Calculated properties

As measured, unstrained Cu3AsS4 (Pmn21) has a volume of 18.27 Å³/atom (diffraction).
Task: estimate the PBEsol result for Cu3AsS4 [Pmn21] (-0.5% biaxial strain in the (100) plane).
Answer: volume per atom 17.6 Å³ per atom

Task: estimate the MACE-MPA-0 (machine-learned potential) result for Al2TaC3 (aluminum tantalum carbide) [P-3m1] ((10-10) biaxial strain, ε = -1%).
Answer: volume per atom 10.3 Å³ per atom

Q: What does SG4 give for Fr2KLaI6 [Fm-3m]?
A: The volume per atom is 53.5 Å³ per atom.

Task: estimate the HSE06 result for Pb2AlNbO6 (lead aluminum niobium oxide) [Fm-3m].
Answer: volume per atom 12.0 Å³ per atom

Task: estimate the vdW-DF3-opt2 result for Sc5N4 (scandium nitride) [R-3m].
Answer: volume per atom 12.8 Å³ per atom

Task: estimate the optB88-vdW result for AsSeCl [C2/m] (at 2 GPa).
Answer: volume per atom 23.6 Å³ per atom

Q: What does r2SCAN give for PtCo3 [Pm-3m]?
A: The volume per atom is 12.2 Å³ per atom.

Q: What does optB86b-vdW give for MgCN2 [R-3m] (-1% biaxial strain in the (11-20) plane)?
A: The volume per atom is 10.7 Å³ per atom.

Task: estimate the r2SCAN+rVV10 result for Hf2NiS4 (hafnium nickel sulfide) [Cm].
Answer: volume per atom 18.7 Å³ per atom

Task: estimate the HSE06 result for CdIn2SiN4 [I-42m].
Answer: volume per atom 13.5 Å³ per atom

Task: estimate the PET-OMAD-S (machine-learned potential) result for Ba2SrAs2 (barium strontium arsenide) [P-3m1] ((0001) biaxial strain, ε = -1.5%).
Answer: volume per atom 34.5 Å³ per atom

Q: What does r2SCAN give for K4NiP2S8 [P-1]?
A: The volume per atom is 26.1 Å³ per atom.